First-principles data

HSE06 predicts that cubic LiTl$_2$InF$_6$ (Fm$\bar{3}$m) (remark: without LO-TO splitting) has an ω$_{max}$(Γ) of 479 1/cm.
PBEsol predicts that cubic BaSb$_3$Te$_4$ (Pm$\bar{3}$m) has a magnetic moment of 0.00 μB per atom.
a symmetry test for piezoelectricity gives orthorhombic InHI$_2$ (Immm) an absolute c-axis piezoelectric strain coefficient d$_{33}$ of 0.0 pC/N, a maximum thickness-extensional electromechanical coupling k_t² of 0.0 %, a maximum longitudinal piezoelectric coefficient d$_{33}$ of 0.0 pC/N, a piezoelectric coefficient e$_{33}$ along the direction of its maximum of 0.00 C/m², a maximum effective transverse piezoelectric coefficient e$_{31}$,f of 0.00 C/m² and a maximum piezoelectric voltage constant g$_{33}$ of 0 mV m/N.
r²SCAN+rVV10 gives rhombohedral Li$_2$PbCl$_6$ (R3) a calculated density of 3.54 g cm⁻³, a decomposition energy (negative if stable) of 46 meV/atom and an E$_{coh}$ per atom of 3.01 eV/atom.
a calculation of effective masses (r²SCAN on HSE06's structure, without spin-orbit coupling) predicts that tetragonal Y$_2$MoO$_6$ (I4$_1$/acd) (remark: or more) has an electron effective mass in the heaviest direction of 50 m_e and a largest principal effective mass of holes of 50 m_e.
Experiment gives KH2PO4 (I-42d) a formation enthalpy of -1568 kJ/mol (298.15 K, National Bureau of Standards evaluation). r2SCAN gives orthorhombic KH$_2$PO$_4$ a ΔE$_f$ of -1.96 eV/atom.
r²SCAN+D4 gives orthorhombic CuSiSe$_2$Br (Pmn2$_1$) a volume of 23.9 Å3/atom.
In experiments on Ba0.5Sr0.5TiO3 (alloy, Pm-3m), the electronic permittivity is 5.43 (298 K, square of refractive index, film deposited at 25% OMR, refractive index squared). r2SCAN gives BaSrTi2O6 (Pmm2) a r2SCAN electronic dielectric constant of 5.52.
r²SCAN+rVV10 predicts that rhombohedral Mo$_3$Tc$_2$ (R$\bar{3}$m) has a calculated density of 10.69 g cm⁻³, an E$_{coh}$ per atom of 6.21 eV/atom and a density of states at the Fermi level of 0.889 per eV per atom.
PBE predicts that cubic Y$_3$CdTe$_4$ (Pm$\bar{3}$m) has a calculated density of 6.17 g cm⁻³, a decomposition energy (negative if stable) of 169 meV/atom, an E$_{coh}$ per atom of 3.96 eV/atom and a density of states at the Fermi level of 0.50 per eV per atom.
r2SCAN gives orthorhombic CsNaTiO$_3$ (Cmcm) a calculated bandgap of 3.94 eV.
r²SCAN+rVV10 gives Rb2PtCl4 (rubidium tetrachloroplatinate) (P4/mmm) a volume of 31.1 Å3/atom.
r²SCAN+rVV10 gives full-Heusler Pd$_2$HfGa a magnetic moment of 0.00 μB per atom.
PBEsol gives tetragonal Sc$_2$H$_3$ (P$\bar{4}$m2) a calculated density of 2.94 g cm⁻³ and a density of states at the Fermi level of 0.32 per eV per atom.
Measurements on OsO2 (P42/mnm) find a formation enthalpy of -295.8 kJ/mol (298.15 K, solid-electrolyte emf with DSC heat capacity). r2SCAN predicts that OsO2 (P42/mnm) has a ΔE$_f$ of -1.05 eV/atom.
r²SCAN, for the best-conducting or the mean polarisation gives tetragonal LiY$_2$Si$_2$ (P4/mbm) (remark: above a zero of ε1 at 0.99 eV that is too damped to count) a lowest plasmon energy (best-conducting or mean polarization) of 14.59 eV.
r2SCAN gives LiAlTe2 (I-42d) a volume of 30.2 Å3/atom.
r²SCAN with independent particles and r²SCAN's gap predicts that BaMgBiH (P3m1) has an ion-clamped dielectric constant within the independent-particle approximation (IPA) of 8.95 and a spread in the absorption edge across light polarizations of 0.17 eV.
r2SCAN gives Pd2AuH2 (I4/mmm) a volume of 10.8 Å3/atom.
HSE06 gives rhombohedral ScInSe$_2$ (R$\bar{3}$m) a calculated bandgap of 0.48 eV.
r2SCAN predicts that tetragonal Na$_5$Mg$_2$Sb$_6$ (P4mm) (without spin polarization) has a calculated density of 4.05 g cm⁻³, an E$_{coh}$ per atom of 2.28 eV/atom and a density of states at the Fermi level of 0.281 per eV per atom.
r2SCAN predicts that Ba2MoO5 (P4mm) has a volume of 17.8 Å3/atom.
r²SCAN+rVV10 predicts that monoclinic RbTl$_2$BSe$_3$ (P2$_1$) has a magnetic moment of 0.00 μB per atom.
r²SCAN+D4 predicts that YOBr (P4/nmm) (remark: without LO-TO splitting) has an ω$_{max}$(Γ) of 545 1/cm.